Simulation summary

1. Rb₂Zn₃Se₄O₁₂ in P2₁/c, No. 14: HSEsol unit-cell edge length a 14.029 angstrom, b 7.025 angstrom, lattice parameter c 14.867 angstrom, crystallographic angle β 94.99 °
2. barium manganese fluoride in Cmc2₁, No. 36: PBE+D3 unit-cell edge length a 4.250 angstrom, b 15.222 angstrom, lattice parameter c 5.991 angstrom [observed: a = 4.22, b = 15.1, c = 6 Å (255 K, diffraction, on the paper's own axes)]
3. D023 hafnium trialuminide: DFT-HSE06 unit-cell edge length a 3.983 angstrom, lattice parameter c 17.145 angstrom [observed: a = 3.989, c = 17.156 Å (ZrAl3 type)]
4. LiBO2 in P21/c: B3LYP unit-cell edge length a 5.641 angstrom, b 4.376 angstrom, lattice parameter c 6.678 angstrom, crystallographic angle β 109.36 ° [observed: a = 5.853, b = 4.346 Å (monoclinic, infinite BO2 chains, single crystal, P2_1/c setting, single-crystal XRD, on the paper's own axes)]
5. Pt₂B in P6₃/mmc, No. 194: HSEsol unit-cell edge length a 2.889 angstrom, lattice parameter c 10.288 angstrom
6. Ga₂Na₂GeS₆ in Fdd2, No. 43: revPBE unit-cell edge length a 12.720 angstrom, b 23.350 angstrom, lattice parameter c 7.661 angstrom [observed: a = 12.405, b = 22.73, c = 7.274 Å (single crystal, 293 K, single-crystal X-ray diffraction, on the paper's own axes)]
7. tin selenohypodiphosphate in P2₁/c, No. 14: AM05 unit-cell edge length a 6.802 angstrom, b 7.741 angstrom, lattice parameter c 11.765 angstrom, crystallographic angle β 124.78 ° [observed: a = 6.808, b = 7.682, c = 11.667 Å (single crystal, 293 K, single-crystal X-ray diffraction, on the paper's own axes)]
8. α-gadolinium: r2SCANh unit-cell edge length a 3.654 angstrom, lattice parameter c 5.956 angstrom [observed: a = 3.64 Å (hexagonal)]